How well do first-principles methods describe Rb4Ge(P2Se6)2 (Pca21)?

Volume. Calculations give 33.2 Å³/atom with PBE0, 33.16 Å³/atom with vdW-DF2, 28.24 Å³/atom with HSE06+D3, 29.58 Å³/atom with optB86b-vdW, 33.49 Å³/atom with DFT-PBE, 33.82 Å³/atom with BEEF-vdW, 31.77 Å³/atom with r2SCAN0, 30.18 Å³/atom with rVV10, 27.41 Å³/atom with DFT (LDA), 33.3 Å³/atom with DFT-HSE06, 28.81 Å³/atom with revPBE+D3, 30.07 Å³/atom with optB88-vdW, 29.7 Å³/atom with DFT-PBEsol and 31.63 Å³/atom with DFT-r2SCAN. Measurements give 30.18 Å³/atom (293 K, diffraction).